Computed values

1. GePb8C in R3m, rhombohedral: MS-PBEl electronic density of states near the Fermi level (within about 0.2 eV) 0.338 states/eV per atom
2. ScPd3B in Pm-3m, cubic: HISS volume per atom 14.7 Å3/atom
3. Ti2TaNbRu2Al10 in I4/mmm, tetragonal: HSE06 hybrid DFT calculated energy band gap 0.00 eV
4. ordered Hf0.5Zr0.5Si in P4/mmm, tetragonal: DFT (PBEsol) (remark: without LO-TO splitting) highest phonon wavenumber at q = 0 (without LO–TO splitting) 365 cm-1
5. Ga4Al4Sb5As3 in P3m1, trigonal: PET-OMat-S (machine-learned potential) modulus of rigidity (Hill average) 30.49 GPa, modulus of elasticity (Hill average) 76.25 GPa, elastic constant C11 94.58 GPa, elastic constant C12 34.27 GPa, elastic constant C13 22.03 GPa, elastic constant C33 112.3 GPa
6. WC-type ruthenium monoboride, pressure: 3 GPa: r2SCAN meta-GGA reflectance R at λ = 589 nm 42.98 %, index of refraction at 589 nm 3.367, optical extinction coefficient at a wavelength of 589 nm 2.133, index of refraction at 193 nm 2.404, optical extinction coefficient at a wavelength of 193 nm 2.089
7. PbNiC2O6 in R-3m, at 2.5 GPa: MACE-MPA-0 (machine-learned potential) volume per atom 11.5 Å3/atom
8. tetrabasic lead sulfate (Pb5SO8), +1% (001) biaxial strain: DFT (PBEsol) unit-cell edge length a 7.418 angstrom, b-axis lattice constant 11.78 angstrom, cell length c 11.47 angstrom, theoretical density 7.925 g/cc, nearest-neighbor distance averaged over all atoms 1.982 angstrom, shortest S–neighbor distance in the first coordination shell 1.491 angstrom; vs experimental value: Pb5SO8 (P21/c): a = 7.297, b = 11.698, c = 11.498 Å (diffraction, on the paper's own axes); unstrained Pb5SO8 (monoclinic, P21/c): density 8.1 g/cm³ (experimental)
9. Rb2TeO2F4 in I4/m, tetragonal, -0.75% strain applied along the [100] axis: HSE06 hybrid DFT calculated energy band gap 5.38 eV
10. ReFeCoGe in F-43m, cubic: DFT (PBEsol) bulk modulus K 253 GPa
11. Cu2B2S3Se in Pc: sX-LDA calculated smallest direct gap 2.493 eV, median optical excitation energy 6.560 eV
12. SnSiO3 in P2/c, monoclinic: HSE06 hybrid DFT calculated energy band gap 3.44 eV
13. Sc2HfZr2Co2 in P1, triclinic, +1% strain applied along the [100] axis: PET-OMat-S (machine-learned potential) elastic strain energy 0.438 meV per atom, uniaxial stress (+ tensile, − compressive) 0.769 GPa
14. C8H12N4 in P-1, triclinic, pressure: 1 GPa: DD-r2SCANH calculated energy band gap 7.10 eV
15. LiHfNO in Pmmn, orthorhombic: MACE-MPA-0 (machine-learned potential) volume per atom 10.8 Å3/atom
16. MoCo5 in Cmmm, orthorhombic, +3% (100) biaxial strain: BEEF-vdW electronic density of states near the Fermi level (within about 0.2 eV) 1.189 states/eV per atom, spin polarisation in the vicinity of the Fermi level -49.27 %, maximum local spin moment 1.430 μB